| crystal | space group | lab value | theory | total magnetic moment per atom [μB per atom] |
|---|---|---|---|---|
| EuB6 | Pm-3m | net moment = 1 μB/atom | r²SCAN+D4 | 0.98 |